First-principles data

lepidocrocite (iron oxyhydroxide) in Cmcm by r2SCAN+U → volume per atom 8.8 Å3/atom [experiment: volume = 9.26 Å³/atom (diffraction)]
Fe3C in P6322 by r²SCAN → calculated band gap Eg 0.00 eV [experiment: Fe3C (Pnma): band gap = 0 eV (a metal, no gap)]
cerium zirconium oxide (Ce2ZrO6) in P-3m1 by HSE06 → calculated band gap Eg 3.43 eV
ordered Mg0.5Zn0.5Te in P-4m2 by r²SCAN → volumetric mass density 4.60 g/cc, energy above the convex hull of competing phases 20 meV atom⁻¹, cohesive energy (E_coh) 2.73 eV per atom